Simulation summary

4H-BaSrMn<sub>2</sub>O<sub>6</sub>
functional: PBE+U
cell parameter a: 5.627 Å
c-axis length: 9.253 Å

Tm<sub>4</sub>MgHgS<sub>8</sub> (No. 216)
functional: DFT-LDA
ΔH<sub>f</sub>: -1.61 eV per atom

HgZn3Se2Te2 (P3m1), +1.5% biaxial strain in the (0001) plane
functional: PBEsol+D3(BJ)
total energy per atom referenced to zero strain: 3.229 meV atom⁻¹
average in-plane normal stress (+ tensile, − compressive): 1.211 GPa

MnGaNbO5 (C2/c)
functional: PBE+U
magnetic moment: 0.00 μB per atom

GaGeSiO6 (P2), -1.5% biaxial strain in the (010) plane
functional: MACE-MPA-0 (machine-learned potential)
total energy per atom referenced to zero strain: 1.320 meV atom⁻¹
average in-plane normal stress (+ tensile, − compressive): -0.867 GPa

hexagonal LiO (P63/mmc)
functional: GW (G0W0 from PBE)
remark: doubtful: the pseudopotential, basis or grid may have caused an error
computed energy band gap: 5.31 eV
expt.: optical gap = 3.0 eV (powder, 295 K, UV/Vis diffuse reflectance)

Cd<sub>2</sub>SSe (No. 8), ε<sub>biax</sub> = +1% in the (100) plane
functional: RPBE
computed energy band gap: 0.89 eV

MnS (No. 194), in the NiS lattice
functional: DFT (PBEsol)
average DOS within approximately ±0.2 eV of the Fermi level: 1.200 states/eV per atom
spin polarisation in the vicinity of the Fermi level: -35.34 %
largest local magnetic moment (spin contribution): 2.037 μB
expt.: unstrained MnS (α, Fm-3m): ordered moment = 5 μB (for Mn, 4.2 K)

CdZnTe<sub>2</sub> (No. 115)
functional: DFT (PBEsol)
m<sub>e</sub>*: 0.07 mₑ

TiSnSe<sub>4</sub>, sheet, in-plane ε<sub>xx</sub> = ε<sub>yy</sub> = -0.8%
functional: PET-MAD-S 1.6 (machine-learned potential)
total energy per atom referenced to zero strain: 1.217 meV atom⁻¹
mean normal membrane stress (tension positive): -0.617 N/m

BaCuCrF<sub>7</sub> (No. 5)
functional: PBE+U
largest local magnetic moment (spin contribution): 2.900 μB

BaHg<sub>2</sub>PAs (No. 99)
functional: PET-OMAD-S (machine-learned potential)
softest optical mode frequency at q = 0 (negative if unstable): 24.21 cm^-1

In<sub>4</sub>SeS<sub>3</sub> (No. 6)
functional: PET-OMat-S (machine-learned potential)
remark: doubtful: it relaxed to a cell whose proportions differ from the given one's by over 8%
G<sub>H</sub>: 14.04 GPa
Young's modulus E in the Hill approximation: 33.84 GPa
VRH Poisson's ratio: 0.205
longitudinal acoustic velocity (polycrystalline average): 2.797 km/s
v<sub>t</sub> (polycrystal): 1.704 km/s
Debye characteristic temperature from elastic data: 186.3 K

face-centered cubic Ge, at p = 1.5 GPa
functional: DFT-LDA
ρ<sub>calc</sub>: 6.791 g cm⁻³
mean nearest-neighbor separation: 2.928 Å
d<sub>min</sub>(Ge–any atom): 2.928 Å
expt.: Ge (Fd-3m) at ambient pressure: density = 5.3 g/cm³

WReO<sub>6</sub> (No. 51)
functional: DFT (PBE)
average DOS within approximately ±0.4 eV of the Fermi level: 0.133 states/eV per atom

CdZrNSb (No. 156)
functional: PET-OMat-S (machine-learned potential)
elastic constant C<sub>11</sub>: 37.14 GPa
elastic constant C<sub>12</sub>: 24.79 GPa
elastic constant C<sub>13</sub>: 45.89 GPa
elastic constant C<sub>33</sub>: 90.88 GPa
elastic constant C<sub>44</sub>: -4.39 GPa